First-principles data

Compound; Symmetry; System; Method; Result; lab value
N₅Zr₄; No. 12; -; DFT (r2SCAN); "shear modulus 123 GPa; Young's modulus 311 GPa"; -
CeHf₃O₈; No. 1; -; DFT (r2SCAN); "electronic permittivity 5.36; lowest optical vibration at Γ 91 cm⁻¹; highest vibration at Γ, with the longitudinal shift 751 cm⁻¹; mean frequency of the polar vibrations 168 cm⁻¹"; -
BCoW; No. 62; (013) slab, spin polarisation off; DFT (r2SCAN); surface energy 3.72 J/m²; -
BaGa₂GeSe₆; No. 1; temperature: 300; DFT-PBEsol; lattice thermal conductivity along c at 300 K by the Boltzmann equation in PBEsol 0.57 W/(m K); BaGa2GeSe6 (R3): thermal conductivity = 0.76 W/(m K) (along c, 298 K)
Pd2S3; Pmmn; -; HSE06, on the structure from r2SCAN+rVV10, of the electrons alone, at long wavelengths; "birefringence in HSE06 0.982; refractive index in HSE06 2.865"; -
O₁₂Sc₆Te; No. 148; -; DFT (r2SCAN); "density 4.54 g/cm³; energy above competing phases -23 meV/atom; cohesive energy 6.51 eV/atom"; -
C₆Hf₅Ta; No. 12; -; DFT (r2SCAN); phonon-limited resistivity at 300 K along the best direction in r2SCAN 13.68 μΩ cm; -
KCuTiSe3; Cmcm; -; DFT (r2SCAN); "shear modulus 24 GPa; Young's modulus 59 GPa"; -
ordered Mg₀.₅Zn₀.₅Se₀.₅S₀.₅; No. 156; -; r2SCAN+rVV10; lattice thermal conductivity in its best direction at 300 K by the Boltzmann equation in r2SCAN 18.90 W/(m K); -
O₃Rb₂Te; No. 12; -; hybrid DFT (HSE06); theoretical band gap 4.76 eV; -
orthorhombic F₃Y; -; -; DFT (r2SCAN); electronic permittivity by r2SCAN 2.52; electronic permittivity = 2.453 (along c, 295 K, polarized infrared reflectance)
YCu2Ge2; I4/mmm; -; DFT-PBEsol; "density 7.35 g/cm³; energy above competing phases -49 meV/atom; states at Fermi level 0.24 per eV per atom"; -